First-principles data

With LDA, we obtain for Ru2PS2Br in P21 a volume of 15.5 Å³/atom.
With rigid-ion Morse (force field), we obtain for SrTiO3 in P63/mmc (+1.2% biaxial strain in the (0001) plane) an energy relative to the unstrained cell of 3.431 meV/atom and a mean in-plane stress, positive in tension of 3.582 GPa.
Calculations on MgIn2HfO6 in P-3m1 (+0.75% uniaxial strain along [11-20]) with r2SCAN+D3(BJ)-ATM (remark: doubtful) yield a hole mass (harmonic mean over directions) of 1.695 m_e.
With HSE06@PBE, we obtain for InAlP2 in P-4m2 a calculated smallest direct gap of 2.311 eV. Experimentally, Al0.5In0.5P (alloy, F-43m) has a smallest direct gap of 2.69 eV (film, 5 K).